Simulation summary

At the r2SCAN+rVV10 level, TlLuF6 in P-6, No. 174 shows a mean atomic volume of 12.6 Å3/atom.

At the r2SCAN+U level, ZnFeInO4 in R3m, No. 160 shows a mass per unit volume of 6.00 g/cc and an E_hull (compound itself excluded from the hull) of 10 meV per atom.

At the the learned potential PET-MAD (at r2SCAN's structures) level, ReSiB in Pnma, No. 62 shows a formation energy calculated with a machine-learned force field (MLFF) of -0.339 eV atom⁻¹, a MLIP energy relative to the mixture or to the other trial of 86 meV per atom and a MLIP pressure at the DFT cell of 0.8 GPa.

At the r2SCAN+rVV10 level, InTaS2 in P63/mmc, No. 194 shows a magnetization M of 0.00 Bohr magnetons per atom.

At the r2SCAN+rVV10 level, Y2TcS4 in Cmc21, No. 36 (remark: the magnetic order is undecided) shows a largest local moment of 0.64 Bohr magnetons, a saturation magnetization of 0.00 T and an energy gain of the FM state over the most stable alternative spin configuration of -1 meV per magnetic atom.

At the DFT (r2SCAN) level, K2CuAuBr6 in P21/c, No. 14 shows a mean atomic volume of 30.7 Å3/atom.

According to DFT (r2SCAN), KClO4 (potassium perchlorate) in P41212, No. 92 (treated as non-magnetic) has a mean atomic volume of 14.7 Å3/atom. Experiment gives KClO4 (Pnma) a volume of 14.80 Å³/atom (120 K, diffraction).

According to DFT-PBE, LiCrS2 in R-3m, No. 166 has a magnetization M of 0.00 Bohr magnetons per atom.

According to r2SCAN+D4, Ag2Ga3Cl13 in Cm has a mean atomic volume of 28.1 Å3/atom.

According to r2SCAN+rVV10, ZrMo2O8 (zirconium molybdate) in P-3m1, No. 164 has a mass per unit volume of 4.07 g/cc, an E_hull (compound itself excluded from the hull) of 33 meV per atom and a cohesive energy of the solid of 6.24 eV atom⁻¹. As measured, ZrMo2O8 (phase not stated) has a density of 3.9 g/cm³.

At the r2SCANh level, LiCuZnS2 in P3m1, No. 156 shows a magnetization M of 0.00 Bohr magnetons per atom.

At the r2SCAN+U+V level, LiV2F6 in R3, No. 146 (element: V) shows an average U value from linear response theory with r²SCAN of 5.66 eV and a r2SCAN linear-response inter-site V averaged over the ligands of 1.35 eV.

At the DFT (r2SCAN) level, Zr2Ni9Ir in P-4m2 shows a magnetization M of 0.29 Bohr magnetons per atom.

At the rev-vdW-DF2 level, ordered BrClO in Imma, No. 74 shows a computed band-gap energy of 0.07 eV.

According to r2SCAN+rVV10, TeO3 (tellurium trioxide) in R-3, No. 148 has a rigidity modulus of 24.6 GPa and an elastic modulus (E) of 64.5 GPa.

According to hybrid DFT (HSE06), CaSeO3 (calcium selenite) in P21/c, No. 14 has a computed lowest direct bandgap of 6.08 eV.

At the a fit to the RPA's screening (on r2SCAN's bands) level, BaSn2As2 in P-3m1, No. 164 shows a screening parameter μ of 1.15 Å⁻¹.

According to PBE+U, trirutile LiMgFeF6 in P42nm, No. 102 has a largest local moment of 4.04 Bohr magnetons, a saturation magnetization of 0.00 T and an energy gain of the FM state over the most stable alternative spin configuration of -1 meV per magnetic atom.

According to DFT (r2SCAN), TiMn2Co4Si in P4/mmm, No. 123 has a mass per unit volume of 7.52 g/cc, an E_hull (compound itself excluded from the hull) of 20 meV per atom, a cohesive energy of the solid of 4.75 eV atom⁻¹ and a DOS at EF of 0.23 per eV per atom.

According to r2SCAN+U, K2Cr3F9 in Amm2 has a largest local moment of 3.07 Bohr magnetons, a saturation magnetization of 0.00 T and an energy gain of the FM state over the most stable alternative spin configuration of -3 meV per magnetic atom.

According to DFT-PBE, rutile-type calcium bromide (treated as non-magnetic) has a computed band-gap energy of 4.45 eV.

At the hybrid DFT (HSE06) level, KLiBi2Te4 in R-3m, No. 166 shows a computed lowest direct bandgap of 1.71 eV, a mass per unit volume of 6.12 g/cc and an E_hull (compound itself excluded from the hull) of 14 meV per atom.

According to DD-r2SCANH with spin-orbit coupling, Li2AuF5 in I4/mcm has a DD-r2SCANH minimum direct gap minus fundamental gap of 0.00 eV.

According to DFT (r2SCAN), RbTaO3 in R3m has a mass per unit volume of 7.87 g/cc, an E_hull (compound itself excluded from the hull) of 21 meV per atom and a cohesive energy of the solid of 6.28 eV atom⁻¹.

At the r2SCAN+rVV10 level, ZnBr2 (zinc bromide) in P63mc, No. 186 shows a magnetization M of 0.00 Bohr magnetons per atom.

At the r2SCAN+U, with Eu²⁺ and U = 5 eV level, EuPdGa2 in Cmcm shows an energy position of the first unoccupied 4f state from r²SCAN+U of 8.8 eV and an energy position of the topmost occupied 4f state from r²SCAN+U of -1.5 eV.

At the DFT (r2SCAN) level, Ir3TeBr7 in P3m1 shows a magnetization M of 0.00 Bohr magnetons per atom.

At the DFT (r2SCAN) level, SrLaFeN2 in P4/nmm, No. 129 shows an E_f of -0.94 eV atom⁻¹.

At the DFT (r2SCAN) level, cubic distrontium silicide in Fm-3m, No. 225 shows a mass per unit volume of 3.04 g/cc, an E_hull (compound itself excluded from the hull) of 6 meV per atom and a cohesive energy of the solid of 3.21 eV atom⁻¹.

According to DFT (r2SCAN), Ca4Cd2AsP3 in Cm, No. 8 has a mass per unit volume of 3.79 g/cc, an E_hull (compound itself excluded from the hull) of 1 meV per atom and a cohesive energy of the solid of 3.45 eV atom⁻¹.

At the DFT (r2SCAN) level, SrEu(CO3)2 in R3m, No. 160 (remark: the magnetic order is undecided) shows a magnetization M of 0.70 Bohr magnetons per atom.

According to r2SCAN+rVV10, Ba4Mn2Ti3As2O9 in I4mm, No. 107 has a magnetization M of 0.00 Bohr magnetons per atom.